LiAgSe in F-43m by revTPSS -> volume 19.6 Å³/atom
ZrSiC2 in Pmc2_1 by PET-MAD-S 1.6 (machine-learned potential) -> volume 13.1 Å³/atom
antifluorite Na2Se in Fm-3m by DFT-r2SCAN -> volume 25.8 Å³/atom; vs experiment: volume = 26.31 Å³/atom (diffraction)
ScBS3 in I-4m2 by DFT-PBEsol -> volume 16.9 Å³/atom
Ge5Si in Imm2 by DFT-r2SCAN -> volume 22.3 Å³/atom
Cs2GeF6 in P-3m1 by DFT (LDA) -> volume 16.3 Å³/atom; vs experiment: Cs2GeF6 (Fm-3m): volume = 20.18 Å³/atom (diffraction)
HfSi3O8 in Immm by DFT-r2SCAN -> volume 9.0 Å³/atom
Mo2WReP4I4 in Pm by rev-vdW-DF2 -> volume 22.1 Å³/atom
Ag3Cu2Mg3 in C222 by DFT (LDA) -> volume 15.3 Å³/atom
Al2BiLaO6 in R3 by MACE-MPA-0 (machine-learned potential) -> volume 11.4 Å³/atom
ordered SrCd0.5Hg0.5 in Fm-3m by DFT-PBE -> volume 33.0 Å³/atom
ordered LiBa0.5Ca0.5H3 in Fm-3m by MACE-MPA-0 (machine-learned potential) -> volume 11.5 Å³/atom